Computed values

Q: What does PBE+D3(BJ) give for LiOH [P4/nmm] (-1.6% uniaxial strain along [110])?
A: The theoretical bandgap is 4.38 eV.

Experimentally, unstrained Cs2HfCl6 (Fm-3m) has an optical gap of 5.6 eV (powder, photoluminescence excitation maximum of the intrinsic 375 nm emission).
Task: estimate the PW91 result for Cs2HfCl6 [Fm-3m] (on the lattice of Cs2GeCl6).
Answer: theoretical bandgap 4.16 eV

Task: estimate the LDA result for Zr3GeO8 [P4/mmm] (external pressure of 4.5 GPa).
Answer: theoretical bandgap 0.17 eV

Q: What does HSE06 give for In6AsSb5 [P3m1]?
A: The theoretical bandgap is 0.00 eV.

Task: estimate the HSEsol result for SnSi7C8 [P3m1] (+2.4% biaxial strain in the (0001) plane, other dimensions held).
Answer: theoretical bandgap 1.86 eV

Q: What does BLYP give for Ba2PCl [R-3m] (+3% isotropic strain within the (10-10) plane)?
A: The theoretical bandgap is 1.17 eV.

Task: estimate the GW (G₀W₀@PBE) result for InYN2 [R-3m] (external pressure of 3 GPa).
Answer: theoretical bandgap 2.48 eV

Q: What does LDA give for MgZnTe2 [P-4m2] (+3% biaxial strain in the (001) plane, other dimensions held)?
A: The theoretical bandgap is 1.17 eV.

Task: estimate the LDA result for a sheet of W2MoTe6.
Answer: theoretical bandgap 1.17 eV

Experimentally, unstrained BiCuOTe (P4/nmm) has a band gap of 0.4 eV (optical measurement).
Task: estimate the MS2 result for BiCuOTe [P4/nmm] (-0.5% isotropic strain within the (001) plane).
Answer: theoretical bandgap 0.00 eV

Measurements on GaAs0.6Sb0.4 (alloy, F-43m) find a band gap of 0.95 eV (298 K, E0 transition; flash-evaporated films and bulk samples, optical measurement).
Q: What does PBE0 give for ordered GaAs0.6Sb0.4 [Cm]?
A: The theoretical bandgap is 1.54 eV.

Task: estimate the revTPSS result for Sc2GeSiO7 [Cm] (external pressure of 8 GPa).
Answer: theoretical bandgap 4.87 eV